Computed values

r2SCAN+SOC gives the (001) LaRhSn2 surface [Cmcm] (6.9 Å thick layer) (remark: doubtful: it includes the strain energy of another functional's geometry) a surface energy σ of 1.00 J m-2.

Experimentally, Ru (P63/mmc) has a volume of 13.55 Å³/atom (diffraction). r2SCAN+D3(BJ)-ATM gives hcp Ru [P63/mmc] a V/N of 13.4 Å³/atom.